[SevenNet-0+D3(BJ) (machine-learned potential)] ferroelectric lithium metaniobate (space group R3c): average volume per atom = 10.8 A^3/atom; vs expt.: volume = 10.61 Å³/atom (293 K, diffraction)
[SevenNet-0+D3(BJ) (machine-learned potential)] BiSbTe3 (space group C2/m): average volume per atom = 32.5 A^3/atom
[PET-OMat-S+D3(BJ) (machine-learned potential)] 2H-WSSe (space group P6_3mc): average volume per atom = 18.7 A^3/atom
[GGA-PBE] BaGa2As2 (space group P21/c): average volume per atom = 26.9 A^3/atom; vs expt.: volume = 25.62 Å³/atom (200 K, diffraction)
[GGA-PBE] TiMoRe2 (space group Fm-3m): average volume per atom = 15.2 A^3/atom
[GGA-PBEsol] Sr4Hf3ZrO12 (space group P4/m): average volume per atom = 13.5 A^3/atom
[PET-MAD-S 1.6 (machine-learned potential)] beta-zinc diphosphide: average volume per atom = 19.6 A^3/atom; vs expt.: ZnP2 (P43212): volume = 19.82 Å³/atom (diffraction)
[MACE-MPA-0 (machine-learned potential)] Fe5Ni (space group R-3m): average volume per atom = 13.7 A^3/atom
[CHGNet 0.3.0 (machine-learned potential)] zinc blende aluminum monophosphide (space group F-43m): average volume per atom = 20.9 A^3/atom
[PET-MAD-S 1.6 (machine-learned potential)] Al6P4SbAs (space group Cm): average volume per atom = 22.3 A^3/atom
[GGA-PBE] gold (space group Im-3m): average volume per atom = 18.3 A^3/atom; vs expt.: Au (Fm-3m): volume = 16.96 Å³/atom (diffraction)
[GGA-PBE] rock-salt SnTe (space group Fm-3m): average volume per atom = 32.7 A^3/atom; vs expt.: volume = 31.45 Å³/atom (diffraction)